First-principles data

formula; space group; system; experiment; method; result
rhombohedral scandium nickel aluminum oxide (Sc₂NiAlO₆); R3; -; -; r2SCAN; "crystallographic density Dx 4.495 g/cm³; average nearest-neighbor distance 1.940 Å; a-axis length 5.109 Å; lattice parameter c 13.31 Å; mean Ni-site bond distance (CN = 6) 1.978 Å"
tetragonal titanium niobium telluride (TiNbTe); P4/nmm; -; -; r2SCAN+D3(BJ); "crystallographic density Dx 7.090 g/cm³; average nearest-neighbor distance 2.825 Å; a-axis length 3.456 Å; lattice parameter c 10.52 Å; mean Te-site bond distance (CN = 5) 2.832 Å"
tetragonal Mn-Co-Al-Ga compound MnCo₃Al₂Ga₂; P4mm; -; -; PBEsol; "crystallographic density Dx 7.572 g/cm³; average nearest-neighbor distance 2.460 Å; a-axis length 2.807 Å; lattice parameter c 23.66 Å"
monoclinic Fe-Co-Ni compound FeCoNi₄; C2/m; -; -; PBEsol; "crystallographic density Dx 9.227 g/cm³; average nearest-neighbor distance 2.441 Å; a-axis length 7.769 Å; cell parameter along the b axis 3.485 Å; lattice parameter c 4.897 Å; conventional-cell β 108.4 degrees"
GeSiO3; Pm-3m; -; -; HSE06; "crystallographic density Dx 5.433 g/cm³; average nearest-neighbor distance 1.932 Å; a-axis length 3.569 Å; mean Si-site bond distance (CN = 6) 1.784 Å"
fcc Ni; -; -; density 8.906 g/cm³ (293 K, 99.9% pure), a = 3.524 Å (fcc); PBEsol; "crystallographic density Dx 9.393 g/cm³; average nearest-neighbor distance 2.448 Å; a-axis length 3.462 Å; mean Ni-site bond distance (CN = 12) 2.448 Å"
rhombohedral magnesium zinc selenide (MgZnSe₂); R3m; -; -; r2SCAN; "crystallographic density Dx 4.203 g/cm³; average nearest-neighbor distance 2.491 Å; a-axis length 4.098 Å; lattice parameter c 40.36 Å; mean Se-site bond distance (CN = 4) 2.515 Å"
orthorhombic Mg₃STe₂; Imm2; -; -; PBEsol; "crystallographic density Dx 3.405 g/cm³; average nearest-neighbor distance 2.567 Å; a-axis length 4.365 Å; cell parameter along the b axis 13.15 Å; lattice parameter c 6.122 Å; mean Mg-site bond distance (CN = 4) 2.677 Å"
rhombohedral In₅Al₃N₄Sb₄; R3m; -; -; r2SCAN; "crystallographic density Dx 5.905 g/cm³; average nearest-neighbor distance 2.337 Å; a-axis length 3.422 Å; lattice parameter c 99.66 Å; mean N-site bond distance (CN = 4) 2.093 Å"
triclinic C₁₄H₁₂Ag₂F₆N₄S₄; P1̄; -; -; r2SCAN+D3(BJ); "crystallographic density Dx 2.176 g/cm³; average nearest-neighbor distance 1.279 Å; a-axis length 7.080 Å; cell parameter along the b axis 8.383 Å; lattice parameter c 9.021 Å; mean distance between the S site and its first-shell neighbors 1.671 Å"
MgHg2ZnSe4; Aem2; -; -; PBEsol; "crystallographic density Dx 6.328 g/cm³; average nearest-neighbor distance 2.530 Å; a-axis length 8.414 Å; cell parameter along the b axis 8.381 Å; lattice parameter c 12.01 Å"
monoclinic lithium tin hydride (LiSnH); P2₁/m; -; -; PBEsol; "crystallographic density Dx 4.337 g/cm³; average nearest-neighbor distance 1.900 Å; a-axis length 4.535 Å; cell parameter along the b axis 4.360 Å; lattice parameter c 5.187 Å; conventional-cell β 109.0 degrees"
monoclinic Y₂WMoSn₂C; Cm; -; -; r2SCAN; "crystallographic density Dx 8.230 g/cm³; average nearest-neighbor distance 2.403 Å; a-axis length 11.40 Å; cell parameter along the b axis 3.853 Å; lattice parameter c 7.565 Å; conventional-cell β 120.9 degrees"
orthorhombic barium strontium gold oxide (Ba₃SrAu₂O); Cmmm; -; -; PBEsol; "crystallographic density Dx 6.905 g/cm³; average nearest-neighbor distance 2.830 Å; a-axis length 7.292 Å; cell parameter along the b axis 16.43 Å; lattice parameter c 7.302 Å"
tetragonal magnesium cobalt manganese boride (MgCoMn₂B); P4/mmm; -; -; r2SCAN; "crystallographic density Dx 5.153 g/cm³; average nearest-neighbor distance 2.154 Å; a-axis length 4.164 Å; lattice parameter c 3.790 Å; mean Mn-site bond distance (CN = 2) 2.082 Å"
orthorhombic cadmium mercury telluride (CdHg₂Te₃); F222; -; -; r2SCAN; "crystallographic density Dx 8.831 g/cm³; average nearest-neighbor distance 2.987 Å"
cubic TiLaO₃; Pm3̄m; -; a = 3.92 Å (diffraction); r2SCAN; "crystallographic density Dx 6.394 g/cm³; average nearest-neighbor distance 2.131 Å; a-axis length 3.936 Å; mean La-site bond distance (CN = 12) 2.783 Å"
tetragonal palladium silicide (PdSi₂); I4/mmm; -; -; r2SCAN; "crystallographic density Dx 5.995 g/cm³; average nearest-neighbor distance 2.384 Å; a-axis length 3.533 Å; lattice parameter c 7.216 Å; shortest interatomic distance involving Pd 2.426 Å"
tetragonal potassium aluminum fluoride (K₃AlF₆); I4/mmm; -; -; HSE06; "crystallographic density Dx 2.490 g/cm³; average nearest-neighbor distance 2.040 Å; a-axis length 6.248 Å; lattice parameter c 8.825 Å; mean distance between the K site and its first-shell neighbors 2.568 Å"
cubic manganese zinc scandium selenide (MnZnSc₄Se₈); F4̄3m; -; -; r2SCAN; "crystallographic density Dx 4.562 g/cm³; average nearest-neighbor distance 2.557 Å; a-axis length 11.07 Å; mean Mn-site bond distance (CN = 4) 2.517 Å"
trigonal BeZn₃S₃Se; P3m1; -; -; PBEsol; "crystallographic density Dx 4.224 g/cm³; average nearest-neighbor distance 2.252 Å; a-axis length 3.746 Å; lattice parameter c 12.30 Å; mean Be-site bond distance (CN = 4) 2.233 Å"
hexagonal potassium sulfide (KS); P6₃/mmc; starting from the NiAs-type structure; KS (P-62m): density 1.97 g/cm³; r2SCAN; "crystallographic density Dx 2.071 g/cm³; average nearest-neighbor distance 3.174 Å; a-axis length 3.782 Å; lattice parameter c 9.213 Å; shortest interatomic distance involving K 3.174 Å"
monoclinic copper nickel oxide (CuNiO₂); C2/m; -; -; PBEsol; "crystallographic density Dx 6.331 g/cm³; average nearest-neighbor distance 1.845 Å; a-axis length 4.958 Å; cell parameter along the b axis 2.906 Å; lattice parameter c 5.858 Å; conventional-cell β 106.6 degrees"
trigonal Cu-Pd-Sn compound Cu₄Pd₃Sn₃; P3m1; -; -; r2SCAN; "crystallographic density Dx 8.763 g/cm³; average nearest-neighbor distance 2.507 Å; a-axis length 4.121 Å; lattice parameter c 11.98 Å; mean Pd-site bond distance (CN = 10) 2.828 Å"